DFT results

At the MACE-MPA-0 (machine-learned potential) level, TiNi5Al4 [P4/mmm] (remark: without LO-TO splitting) shows a highest Γ-point phonon frequency of 331 cm-1.
According to HLE17, orthorhombic Y2Ir2Cu [Immm] (-3% uniaxial strain parallel to [010]) has a DOS within ~0.2 eV of EF of 0.542 states/eV per atom.
According to rVV10, rhombohedral Ca2HgI4 [R-3m] has a CBM effective mass of 0.83 m_e.
At the DFT-r2SCAN level, tetragonal Pt5Cu [P4/mmm] (lattice parameters set to Au5Cu values) shows an average nearest-neighbour interatomic distance of 2.803 Å and a mean bond length between the Pt site and its 12 nearest neighbours of 2.872 Å.
According to DD-PBE0, monoclinic LaAuS2 [C2/m] has a calculated smallest valence-to-conduction band gap at the same k-point of 2.729 eV.
According to MACE-MPA-0 (machine-learned potential), trigonal Ta2Nb3VC6 [P3m1] has a volume of 11.0 Å³/atom.
At the DFT-PBEsol level, tetragonal YSc2Ni3 [P4/mmm] shows a formation energy of -0.44 eV per atom.
According to DFT-r2SCAN, Ti4CN2O [P2/m] has a formation energy of -1.96 eV per atom.
According to HSE12s+SOC, orthorhombic YPtNi [Imma] has a calculated E_gap of 0.00 eV.
According to optB88-vdW, chalcopyrite-type zinc tin antimonide (remark: doubtful: it includes the strain energy of another functional's geometry) has a formation energy of -0.04 eV per atom.
At the DFT (LDA) level, orthorhombic CsAg2F3 [Immm] shows a formation energy of -1.61 eV per atom.
At the PET-OMat-S (machine-learned potential) level, TaZnAg [P4/nmm] shows a formation energy of 0.00 eV per atom.
At the GFN1-xTB (tight binding) level, monoclinic Ge3Si6C [Cm] shows a calculated smallest valence-to-conduction band gap at the same k-point of 0.496 eV.
According to DFT-PBEsol, SrMg4S2O3 [Cm] has an elastic Debye temperature θD of 362.0 K.
At the DFT-PBEsol level, luzonite Cu3AsS4 (+1% uniaxial strain parallel to [100]) shows a volume of 17.8 Å³/atom. In the lab, unstrained Cu3AsS4 (Pmn21) shows a volume of 18.46 Å³/atom (diffraction).
According to r2SCAN+SOC, CuNbGe [I4/mmm] has a volume of 14.8 Å³/atom.
According to DFT-HSE06, In2Al5As6P [R3m] has a calculated smallest valence-to-conduction band gap at the same k-point of 1.784 eV and a harmonic mean of the directional hole effective masses of 0.290 m_e.
According to DFT-r2SCAN, rhombohedral Ga7P3As3Sb [R3m] has a unit-cell parameter a of 3.987 Å, a c-axis length of 68.52 Å, a density of 4.897 g/cc and an average nearest-neighbour interatomic distance of 2.412 Å.
At the AM05 level, hexagonal CoNiP shows a calculated E_gap of 0.00 eV.
At the PET-OMat-S (machine-learned potential) level, Na2CuAg3Cl6 [C2] (remark: doubtful: the cell and its end members may not have kept one structure) shows an enthalpy of mixing ΔH_mix from the P-4m2 end members CuAgCl2 and NaAgCl2 of -0.866 meV atom⁻¹.
At the HSE12s+SOC level, HfCu2Si2 [I4/mmm] shows a calculated E_gap of 0.00 eV.
At the DFT-HSE06 level, TaRh2Ni [P4/mmm] shows a calculated E_gap of 0.00 eV.
According to DFT-HSE06, orthorhombic NbRhCo2Ni2 [Imm2] (remark: doubtful: the run may have ended in a false, metastable or unconverged electronic or spin state) has a formation energy of -0.27 eV per atom.
At the DFT-HSE06 level, rhombohedral CuTlO2 [R-3m] shows a wavenumber of the lowest-lying optical phonon at the Brillouin zone centre (negative if imaginary) of 109.3 cm-1.